According to DFT (PBEsol), rock-salt TiC (Fm-3m, no. 225) has a cell volume per atom of 9.9 Å3/atom. When it is measured, the volume is 10.13 Å³/atom (diffraction). At the SevenNet-l3i5 (machine-learned potential) level, NaPCO (R3m, no. 160) (remark: without LO-TO splitting) shows a maximum zone-center phonon frequency (no LO-TO splitting) of 1766 cm^-1. According to DFT (PBEsol), AlBNAs (R3m, no. 160) (-3% biaxial strain parallel to (0001)) has a C44 of 58.06 GPa, an E_strained − E_unstrained of 28.88 meV/atom, an avg. in-plane stress (+ = tension) of -12.48 GPa, a polycrystalline Poisson's ratio ν (Hill average) of 0.282, a longitudinal acoustic velocity (polycrystalline average) of 8.287 km s⁻¹ and a v_t (polycrystal) of 4.564 km s⁻¹. According to DFT (PBEsol), Al2PAs (P-4m2) (+1.5% biaxial strain in the (001) plane) has a unit-cell edge length a of 4.000 Å, a unit cell dimension c of 5.483 Å, a theoretical density of 3.026 g/cc, a mean nearest-neighbour (NN) spacing of 2.411 Å, a shortest P–X distance (X in the first shell) of 2.397 Å and a maximum distance from P to its first-shell neighbors of 2.397 Å. According to PBEsol on HSE06 bands+SOC, hexagonal GaN (-3% biaxial strain parallel to (0001)) has an electron mobility averaged over all directions at 300 K of 1476 cm² V⁻¹ s⁻¹, an average in-plane electron mobility at 300 K (strain plane) of 1419 cm² V⁻¹ s⁻¹, a μ_e at 300 K (⊥ strained plane) of 1591 cm² V⁻¹ s⁻¹, an orientation-averaged mobility of holes at 300 K of 75.84 cm² V⁻¹ s⁻¹, a ⟨μ_h⟩ in the strained plane (300 K) of 88.64 cm² V⁻¹ s⁻¹ and a hole drift mobility perpendicular to the plane of strain (T = 300 K) of 50.25 cm² V⁻¹ s⁻¹. When unstrained GaN (P63mc) is measured, the electron mobility is 1000 cm²/(V s) (bulk) and the hole mobility is 10 cm²/(V s). According to DFT (PBEsol), wurtzite MgTe has a VRH shear modulus G of 11.17 GPa, a polycrystalline Young's modulus (Hill) of 30.38 GPa, a C11 of 52.28 GPa, a C12 of 30.54 GPa and a C13 of 26.20 GPa. According to DFT (PBE), InBN2 (P-4m2, no. 115) has a min. optical phonon freq. at Γ (imag. as negative) of 239.8 cm^-1. At the DFT (PBEsol) level, Ti2CSn MAX phase (P63/mmc) (-1% uniaxial strain along [0001]) shows an average strain perpendicular to the loading direction of 0.216 %. According to PET-OMAD-S (machine-learned potential), NiRu (P4/mmm) has a cell volume per atom of 11.9 Å3/atom. At the DFT (r2SCAN) level, Nb2WCN2 (P3m1, no. 156) (remark: doubtful) shows a ρ(300 K) of 40.1 μΩ·cm. According to DFT (PBEsol), cubic K3Sb (Fm-3m, no. 225) has a cell volume per atom of 37.0 Å3/atom. In experiments on it, the volume is 38.29 Å³/atom (diffraction). According to DFT (PBEsol), Ir3Si (Pm-3m) (on the lattice of Ni3Si) has a mean nearest-neighbour (NN) spacing of 2.447 Å and an avg. NN distance at the Ir site (12 neighbors) of 2.447 Å. According to MACE-MPA-0 (machine-learned potential), Lu (P63/mmc, no. 194) (+2% biaxial strain parallel to (0001)) (remark: without LO-TO splitting) has a maximum zone-center phonon frequency (no LO-TO splitting) of 67 cm^-1. At the DFT (PBEsol) level, B11 TiCu (at 3 GPa) shows a unit-cell edge length a of 3.057 Å, a unit cell dimension c of 5.800 Å, a theoretical density of 6.825 g/cc, a mean nearest-neighbour (NN) spacing of 2.548 Å, a shortest Ti–X distance (X in the first shell) of 2.588 Å and a maximum distance from Ti to its first-shell neighbors of 3.105 Å. As measured, TiCu (γ, tetragonal, P4/nmm) at ambient pressure has a = 3.108, c = 5.887 Å. As measured, TiCu (amorphous) at ambient pressure has a density of 6.25 g/cm³. According to DFT (PBE), cubic Mg2Si (-0.8% uniaxial strain parallel to [111]) has a cell volume per atom of 21.7 Å3/atom. In the lab, unstrained Mg2Si (Fm-3m) shows a volume of 21.22 Å³/atom (diffraction). According to DFT (r2SCAN), rock-salt HfN (Fm-3m, no. 225) (+1.6% uniaxial strain parallel to [110]) has a min. optical phonon freq. at Γ (imag. as negative) of 477.8 cm^-1. At the DFT (PBEsol) level, zirconium titanium nitride (ZrTiN) (Pmn21, no. 31) shows a ρ(300 K) of 27.9 μΩ·cm. At the DFT (PBEsol) level, intermetallic TiRuRhAl (P4mm, no. 99) shows a C44 of 104.6 GPa, a polycrystalline Poisson's ratio ν (Hill average) of 0.289, a longitudinal acoustic velocity (polycrystalline average) of 6.595 km s⁻¹, a v_t (polycrystal) of 3.595 km s⁻¹ and a Debye temperature Θ_D from the average sound velocity of 498.6 K. According to DFT (PBEsol), cristobalite-type BAsO4 (I-4, no. 82) (+0.5% biaxial strain parallel to (001)) has a cell volume per atom of 11.7 Å3/atom. Experiment gives unstrained BAsO4 (I-4) a volume of 11.26 Å³/atom (diffraction). According to DFT (PBE), alpha-Zr (P63/mmc) has a Debye temperature Θ_D from the average sound velocity of 264.5 K. Experiment gives it a Debye temperature of 280 K (polycrystal, from elastic constants, from room-temperature ultrasonic velocities). According to DFT (LDA), scandium aluminum gallium nitride (ScAl2GaN4) (R-3m, no. 166) has a calculated direct band gap of 2.091 eV. At the DFT (PBEsol) level, ordered MgTe0.5Se0.5 (Cm, no. 8) shows a ΔE_f of -1.00 eV/atom. According to DFT (PBEsol), yttrium nickel phosphide (YNi2P2) (I4/mmm, no. 139) has a calculated band gap E_g of 0.00 eV. At the MEAM (force field) level, hcp Y (P63/mmc) shows a cell volume per atom of 33.2 Å3/atom. Measurements on it find a volume of 33.79 Å³/atom (diffraction).